At the PET-OMAD-S (machine-learned potential) level, SnPbS2 [P-1] (remark: doubtful: it includes the strain energy of another functional's geometry) shows an energy relative to the ordered Pmc21 structure of 2.890 meV/atom.
At the HSE06 level, ScAlN2 [P-6m2] shows a theoretical E_gap of 2.92 eV.
At the PBE level, Pd4ZrSrSi4 [P4mm] shows a formation energy of -0.70 eV/atom.
At the vdW-DF-cx level, Ga2In3AsSb4 [R3m] (-0.8% biaxial strain in the (0001) plane) shows an average DOS within approximately ±0.2 eV of the Fermi level of 0.068 states/eV per atom, an energy relative to the unstrained structure of 1.157 meV/atom and a mean in-plane normal stress in the tension-positive convention of -0.735 GPa.
At the AM05 level, PtCrAs [P-62m] (on the lattice of CrNiAs) shows an average DOS within approximately ±0.2 eV of the Fermi level of 0.490 states/eV per atom, a DOS spin polarization near EF of 55.20 % and a largest local spin magnetic moment μ_spin of 2.790 Bohr magnetons.
According to PBE+D3(BJ), Al2MgSiO6 [P-3m1] (+1.5% biaxial strain in the (0001) plane) has a direction-averaged hole mass mh (harmonic mean) of 1.304 m0, an energy relative to the unstrained structure of 5.858 meV/atom and a mean in-plane normal stress in the tension-positive convention of 6.038 GPa.
At the SevenNet-0 (machine-learned potential) level, WC-type molybdenum phosphide (-0.8% uniaxial strain along [0001]) (remark: without LO-TO splitting) shows a top zone-centre optical mode of 332 cm⁻¹. Measurements on unstrained MoP (P-6m2) find a highest zone-centre phonon of 409 cm⁻¹ (single crystal, Raman at room temperature).
According to MACE-MPA-0 (machine-learned potential), Nb2Mo4N3 [C2/m] has a bulk modulus of 270 GPa.